barium nickel tantalate (No. 164) | r²SCAN | cell length a 5.757 angstrom | c-axis lattice parameter 7.083 angstrom; vs measured: a = 5.755, c = 7.075 Å (diffraction)
Cr5Ge3 (No. 140) | PBE0 | cell length a 10.042 angstrom | c-axis lattice parameter 4.990 angstrom; vs measured: a = 9.427, c = 4.786 Å (D8m)
1T-titanium disulfide | BEEF-vdW | cell length a 3.435 angstrom | c-axis lattice parameter 6.217 angstrom; vs measured: a = 3.407, c = 5.695 Å (C6 (CdI2 type), 298 K, near-stoichiometric, slightly Ti-rich)
B2 cesium iodide | revPBE+D3 | cell length a 4.614 angstrom; vs measured: a = 4.567 Å (293 K, X-ray powder diffraction)